Calculated properties

formula & space group & case & lab value & method & remark & result \\
\hline
ordered Hf$_{0.2}$Ti$_{0.8}$N & R$\bar{3}$m & ε$_{biax}$ = +2% in the (0001) plane & - & GGA-PBEsol & - & density of states within about 0.2 eV of the Fermi level 0.410 states/eV per atom; energy relative to the unstrained cell 12.21 meV/atom; mean in-plane stress, positive in tension 10.06 GPa \\
NbTeSe & - & atomically thin sheet & - & DFT-LDA & - & density of states within about 0.2 eV of the Fermi level 1.023 states/eV per atom \\
WReSe$_4$ & P$\bar{6}$m2 & - & - & DFT-LDA & - & density of states within about 0.2 eV of the Fermi level 0.621 states/eV per atom; spin polarisation near the Fermi level 4.40 %; largest spin moment on one atom 0.152 μB \\
YbGeP2 & P3m1 & at 4 GPa & - & RPBE & - & density of states within about 0.2 eV of the Fermi level 0.813 states/eV per atom; mean Fermi velocity 2.698 10⁵ m/s \\
ordered TaAs$_{0.5}$P$_{0.5}$ & Imm2 & +3% [010] uniaxial strain & - & GGA-PBE & doubtful: the average over energy may be far from the value at the Fermi level itself, and can even change the other way & density of states within about 0.2 eV of the Fermi level 0.142 states/eV per atom \\
WC-type molybdenum mononitride & P$\bar{6}$m2 & - & - & DFT-LDA & - & density of states within about 0.2 eV of the Fermi level 0.520 states/eV per atom; mean Fermi velocity 6.507 10⁵ m/s \\
LaRhSi3 & I4mm & +3.6% shear strain between [100] and [001] & - & GGA-PBEsol & - & density of states within about 0.2 eV of the Fermi level 0.351 states/eV per atom; energy relative to the unstrained cell 5.109 meV/atom; shear stress 2.607 GPa \\
CrTaS$_2$Se$_2$ & P3m1 & - & - & optB88-vdW & - & density of states within about 0.2 eV of the Fermi level 0.552 states/eV per atom \\
PtNi$_3$Si$_4$ & Pm & ε$_{biax}$ = -1.5% in the (001) plane & - & GGA-PBEsol & - & density of states within about 0.2 eV of the Fermi level 0.288 states/eV per atom; energy relative to the unstrained cell 5.962 meV/atom; mean in-plane stress, positive in tension -5.002 GPa \\
TaSiC$_2$ & P6$_3$mc & - & - & r²SCAN & - & density of states within about 0.2 eV of the Fermi level 0.315 states/eV per atom \\
ordered Ta$_{0.25}$Nb$_{0.75}$P & C2/m & - & - & r²SCAN & - & density of states within about 0.2 eV of the Fermi level 0.694 states/eV per atom \\
Ga$_3$N$_2$Sb & P3m1 & - & - & LDA+SOC & doubtful: the k-mesh, or the interpolation on it, may be too coarse & density of states within about 0.2 eV of the Fermi level 0.185 states/eV per atom \\
ordered Zr$_{0.8}$Ti$_{0.2}$N & R$\bar{3}$m & ε$_{biax}$ = +1% in the (0001) plane & - & RPBE & - & density of states within about 0.2 eV of the Fermi level 0.348 states/eV per atom \\
HfZr2CrN4 & C2/m & on the lattice of HfZr2TiN4 & - & SCAN & - & density of states within about 0.2 eV of the Fermi level 0.312 states/eV per atom; spin polarisation near the Fermi level -1.06 %; largest spin moment on one atom 2.517 μB \\
MoReC$_2$Se$_2$ & P2/m & constrained to the MoCrC$_2$Se$_2$ lattice & - & r²SCAN & - & density of states within about 0.2 eV of the Fermi level 0.310 states/eV per atom \\
Ti2TaMoSi4 & Pmm2 & -0.75% biaxial strain in the (001) plane & - & GGA-PBE & - & density of states within about 0.2 eV of the Fermi level 0.453 states/eV per atom \\
WTiO$_4$ & Cmmm & -1.5% (100) biaxial strain, out-of-plane dimension fixed & - & GGA-PBEsol & - & density of states within about 0.2 eV of the Fermi level 0.563 states/eV per atom; energy relative to the unstrained cell 9.948 meV/atom; mean in-plane stress, positive in tension -10.37 GPa \\
AgCu2In & Cmmm & on the lattice of AgCu2Al & - & GGA-PBE & - & density of states within about 0.2 eV of the Fermi level 0.255 states/eV per atom; mean Fermi velocity 11.23 10⁵ m/s \\
Ta4Mo2RuCo & R-3m & +2% biaxial strain in the (0001) plane & - & GGA-PBE & - & density of states within about 0.2 eV of the Fermi level 0.463 states/eV per atom; spin polarisation near the Fermi level 45.86 %; largest spin moment on one atom 1.117 μB \\
InBSi & P63/mmc & - & - & optB88-vdW & - & density of states within about 0.2 eV of the Fermi level 0.233 states/eV per atom \\
rock-salt zirconium(III) nitride & Fm$\bar{3}$m & - & shear modulus = 160 GPa, Young's modulus = 510 GPa (fcc), C11 = 471 GPa (295 K, neutron scattering), C12 = 88 GPa (rock salt) & r²SCAN & - & density of states within about 0.2 eV of the Fermi level 0.327 states/eV per atom; mean Fermi velocity 10.38 10⁵ m/s; shear modulus (Hill average) 156.3 GPa; Young's modulus (Hill average) 391.6 GPa; elastic constant C11 558.1 GPa; elastic constant C12 117.0 GPa \\
AuCu$_3$Sn$_4$ & P2/m & 4.5 GPa & - & SCAN & - & density of states within about 0.2 eV of the Fermi level 0.301 states/eV per atom \\
RuCuAl$_4$ & P4/mmm & +2% (001) biaxial strain, out-of-plane dimension fixed & - & GGA-PBEsol & - & density of states within about 0.2 eV of the Fermi level 0.354 states/eV per atom; energy relative to the unstrained cell 9.528 meV/atom; mean in-plane stress, positive in tension 4.497 GPa \\
B2 IrAl & Pm$\bar{3}$m & - & - & DFT-LDA & doubtful & density of states within about 0.2 eV of the Fermi level 0.280 states/eV per atom \\
RuFe3N & C2 & - & - & r²SCAN+rVV10 & - & density of states within about 0.2 eV of the Fermi level 0.717 states/eV per atom; spin polarisation near the Fermi level -29.09 %; largest spin moment on one atom 2.740 μB \\
CaPd2Ge2 & I4/mmm & at 8 GPa & - & r²SCAN & - & density of states within about 0.2 eV of the Fermi level 0.497 states/eV per atom \\
δ-TaN & Fm-3m & - & - & optB86b-vdW & - & density of states within about 0.2 eV of the Fermi level 0.406 states/eV per atom; mean Fermi velocity 9.893 10⁵ m/s \\
LaBiFe$_2$O$_6$ & R3 & spin-unpolarized & - & rVV10+U & - & density of states within about 0.2 eV of the Fermi level 0.790 states/eV per atom \\
MnRuP$_2$ & P2$_1$/m & - & - & AM05 & - & density of states within about 0.2 eV of the Fermi level 0.576 states/eV per atom \\
TiTaCo$_6$ & P4/mmm & +4.5% (100) biaxial strain, out-of-plane dimension fixed & - & GGA-PBEsol & doubtful & density of states within about 0.2 eV of the Fermi level 1.108 states/eV per atom; spin polarisation near the Fermi level -86.54 %; largest spin moment on one atom 1.050 μB \\
NbW2Mo & Pmmm & - & - & GGA-PBE & - & density of states within about 0.2 eV of the Fermi level 0.413 states/eV per atom; mean Fermi velocity 7.719 10⁵ m/s \\
TaGe2 & P6222 & -4.5% biaxial strain in the (10-10) plane & - & r²SCAN & - & density of states within about 0.2 eV of the Fermi level 0.309 states/eV per atom; energy relative to the unstrained cell 92.85 meV/atom; mean in-plane stress, positive in tension -21.75 GPa \\